First-principles data

When Ba<sub>2</sub>CdO<sub>3</sub> (No. 71) is calculated with DFT (r2SCAN) (remark: doubtful: two programs disagree under PBEsol), the ΔH<sub>f</sub> is -2.22 eV atom⁻¹.
We ran hybrid DFT (HSE06) on YZnSn<sub>2</sub> (No. 129) ((001)-plane biaxial strain: -0.5%) (remark: without LO-TO splitting) and found that its top zone-centre optical mode is 185 cm^-1.
We ran LC-ωPBE on Ga<sub>2</sub>PBi (No. 115) (lattice parameters set to Ga<sub>2</sub>PSb values) and found that its calculated smallest direct gap is 4.495 eV.
When rhombohedral KNbO3 (R3m) (+1% uniaxial strain along [1-100]) is calculated with DFT (r2SCAN) (remark: doubtful: the cells may differ in a second way, such as a distortion that only some of them made, so their differences needn't come from the stated change; without LO-TO splitting), the top zone-centre optical mode is 600 cm^-1. As measured, unstrained KNbO3 (R3m) has a highest zone-centre phonon of 600 cm⁻¹ (A1(TO) frequency).
When WCo (Pmma) is calculated with DFT (r2SCAN), the electronic density of states near the Fermi level (within about 0.2 eV) is 0.828 states/eV per atom and the average band velocity magnitude at E<sub>F</sub> is 3.936 10⁵ m/s.
We ran HSE06+D3(BJ) on YHCl<sub>2</sub> (No. 194) and found that its calculated smallest direct gap is 5.335 eV.
When Cu<sub>4</sub>TiTe<sub>4</sub> (No. 121) is calculated with DFT (r2SCAN), the electron effective mass m* is 0.81 m_0.
We ran optB88-vdW on SrAuAg (No. 187) and found that its second-order elastic constant C<sub>13</sub> is 28.61 GPa, its second-order elastic constant C<sub>33</sub> is 49.38 GPa, its second-order elastic constant C<sub>44</sub> is 19.73 GPa, its VRH Poisson's ratio is 0.340, its longitudinal sound velocity v<sub>l</sub> (polycrystalline) is 2.956 km s⁻¹ and its polycrystalline transverse sound velocity is 1.455 km s⁻¹.
When TiAl<sub>2</sub> (No. 10) is calculated with PET-MAD-S 1.6 (machine-learned potential), the ΔH<sub>f</sub> is -0.36 eV atom⁻¹.
We ran DFT-PBEsol on InGaPAs (Pm) and found that its ΔH<sub>f</sub> is -0.25 eV atom⁻¹.
When Sc<sub>2</sub>Zr<sub>2</sub>Cd (No. 139) is calculated with DFT (r2SCAN), the cell volume per atom is 22.9 Å^3/atom.
We ran DFT-PBEsol on Zr<sub>2</sub>In (No. 194) and found that its B<sub>0</sub> is 108 GPa.
We ran DFT-PBEsol on Co<sub>4</sub>Ni (No. 71) ((100)-plane biaxial strain: +1.2%) and found that its net spin moment is 1.44 Bohr magnetons per atom.
When ZrMo<sub>2</sub>SiC<sub>4</sub> (No. 156) is calculated with BLYP, the electronic density of states near the Fermi level (within about 0.2 eV) is 0.332 states/eV per atom.
When GaAl<sub>2</sub>As<sub>2</sub>Bi (No. 119) is calculated with DFT-PBEsol, the second-order elastic constant C<sub>33</sub> is 90.71 GPa, the second-order elastic constant C<sub>44</sub> is 39.66 GPa, the VRH Poisson's ratio is 0.267, the longitudinal sound velocity v<sub>l</sub> (polycrystalline) is 4.433 km s⁻¹, the polycrystalline transverse sound velocity is 2.499 km s⁻¹ and the θ<sub>D</sub> from the mean sound velocity is 280.9 K.
When Ga<sub>3</sub>TeSe<sub>2</sub> (No. 8) ((001)-plane biaxial strain: -0.5%) is calculated with HSE06+D3(BJ), the calculated smallest direct gap is 1.455 eV, the E(ε) − E(0) is 0.314 meV/atom and the direction-averaged in-plane stress σ<sub>ip</sub> (positive for tension) is -0.420 GPa.